Calculated properties

When HfTi2TaNb2N6 in Pmm2 is calculated with DFT (LDA), the calculated band-gap energy is 0.00 eV.
When Ge-I (110) (d_slab = 8.1 Å, hydrogen termination) is calculated with AM05, the calculated band-gap energy is 0.97 eV.
We ran HSE06@PBE on AlB3N2P2 (010) in Cm (d_slab = 7.6 Å) and found that its calculated band-gap energy is 1.65 eV.
We ran DFT (LDA) on WSSe in C2/m and found that its calculated band-gap energy is 0.78 eV. When WSSe (P3m1) is measured, the optical gap is 1.89 eV (film, 1 layer, 4 K, reflectance contrast and photoluminescence).
When InGaAlP3 (11-20) in P3m1 (d_slab = 7.9 Å) is calculated with HSE06@PBE, the calculated band-gap energy is 2.02 eV.
When HfTaNbC3 (010) in Imm2 (d_slab = 9.0 Å) is calculated with DFT (r2SCAN), the calculated band-gap energy is 0.00 eV.
We ran AM05 on ordered Mg0.25Zn0.75O (010) in Amm2 (d_slab = 7.8 Å) (remark: doubtful: the gap is so narrow that the bands may be crossed or inverted) and found that its calculated band-gap energy is 0.07 eV. Experimentally, Mg0.25Zn0.75O (alloy, P63mc) has a band gap of 3.83 eV (film, optical absorption).
We ran DFT (PBE) on a two-dimensional structure of FeBr3 in R-3 (thickness 1 layer) and found that its calculated band-gap energy is 0.18 eV.
When InAlPAs (11-20) in R3m (d_slab = 4.0 Å) is calculated with hybrid DFT (HSE06), the calculated band-gap energy is 2.59 eV.
We ran DFT (PBE) on Hf4TiCrC2N4 in Amm2 and found that its calculated band-gap energy is 0.00 eV.
We ran DFT (LDA) on a two-dimensional structure of Mo4SSeTe6 in Pm (thickness 1 layer) and found that its calculated band-gap energy is 0.00 eV.
We ran revPBE on SrSnP in P4/nmm and found that its calculated band-gap energy is 0.00 eV. Experimentally, SrSnP (P4/nmm) has a band gap of 0 eV (a metal, no gap).
We ran GW (G0W0 from PBE) on ScInGaAlS6 in Cm and found that its calculated band-gap energy is 2.75 eV.
We ran r2SCAN+D4 on ordered Mg0.75Zn0.25O (110) in P4/mmm (d_slab = 6.3 Å) and found that its calculated band-gap energy is 2.94 eV.
We ran hybrid DFT (HSE06) on a two-dimensional structure of Mo4S6TeSe and found that its calculated band-gap energy is 2.00 eV.
When SnSe2 in Fd-3m is calculated with HSE06@PBE, the calculated band-gap energy is 0.95 eV. As measured, SnSe2 (P-3m1) has a band gap of 1.05 eV (approximate value).
When W2MoSi6 (001) in C222 (d_slab = 13.2 Å) is calculated with revPBE, the calculated band-gap energy is 0.00 eV.
We ran HSE03 on TiSnO4 (100) in I-4m2 (d_slab = 3.8 Å) and found that its calculated band-gap energy is 4.15 eV.
When a two-dimensional structure of tetradymite-type Sb2SeTe2 (2-layer slab) is calculated with PBEsol+D3, the calculated band-gap energy is 0.36 eV. When bulk Sb2SeTe2 (R-3m) is measured, the band gap is 0.34 eV (296 K, optical transmission).
When the (001) surface plane of low cristobalite (SiO2) (d_slab = 5.3 Å) is calculated with HSE06@PBE, the calculated band-gap energy is 5.25 eV. Measurements on bulk SiO2 (amorphous) find a band gap of 8.8 eV (photoconductivity threshold taken as the gap).
We ran DFT (r2SCAN) on the (100) surface of GaAl4Sb5 in Imm2 (4.4 Å film) and found that its calculated band-gap energy is 1.65 eV. In the lab, Al0.8Ga0.2Sb (alloy, F-43m) shows a band gap of 1.49 eV (300 K, cast ingot, p-type 8.6e17 to 2.8e18 cm-3, optical).
When zinc-blende HfC (110) (d_slab = 14.1 Å) is calculated with HSE06@PBE, the calculated band-gap energy is 0.87 eV.
When NbAs (110) in I41md (d_slab = 6.1 Å) is calculated with optB88-vdW, the calculated band-gap energy is 0.00 eV. As measured, bulk NbAs (I41md) has a band gap of 0 eV (a metal, no gap).
We ran GW (G0W0 from PBE) on ferroelectric LiNbO3 in R3c and found that its calculated band-gap energy is 5.02 eV. In the lab, it shows a band gap of 4.0 eV (approximate).